{"compound": "BeHgS2", "space_group": "Pmc21", "method": "AM05", "V/N [A^3/atom]": 19}
{"compound": "LiSrP", "space_group": "P-6m2", "system": "+2.4% biaxial strain in the (11-20) plane", "method": "sX-LDA", "V/N [A^3/atom]": 22}
{"compound": "carbon dioxide", "space_group": "P42/mnm", "experiment": "CO2 (Pa-3): volume 14.82 Å³/atom (150 K, diffraction)", "method": "LDA", "V/N [A^3/atom]": 12}
{"compound": "VIr2Zn", "space_group": "P4/mmm", "system": "-1% biaxial strain in the (001) plane", "method": "r2SCAN", "V/N [A^3/atom]": 14}